InSbO4 in Cmmm by r2SCAN -> volume 12.3 Å³/atom
kotoite-type Cd3(BO3)2 by r2SCAN -> volume 11.8 Å³/atom; vs lab value: volume = 11.70 Å³/atom (290 K, diffraction)
Hf2Ni3Bi3 in Imm2 by LDA -> volume 20.6 Å³/atom
Li3AsI in P6_3/mmc by r²SCAN+rVV10 -> volume 24.5 Å³/atom
MoO3 in R-3c by r2SCAN -> volume 12.8 Å³/atom; vs lab value: MoO3 (Pnma): volume = 12.69 Å³/atom (diffraction)
ordered Hf0.5Zr0.5Br2Cl in C2/m by r²SCAN+rVV10 -> volume 29.0 Å³/atom
CaP in Fm-3m by PBE -> volume 25.0 Å³/atom
Cs3Sn2Br9 in P-3m1 by r²SCAN+rVV10 -> volume 35.9 Å³/atom
Cs3GeI3Br2 in Amm2 by r2SCAN -> volume 47.9 Å³/atom
ScZn9Sb2 in P321 by r²SCAN+rVV10 -> volume 18.2 Å³/atom
NH4In2I3 in P3m1 by rev-vdW-DF2 -> volume 22.6 Å³/atom
BaPdBi in Pnma by r²SCAN+rVV10 -> volume 28.2 Å³/atom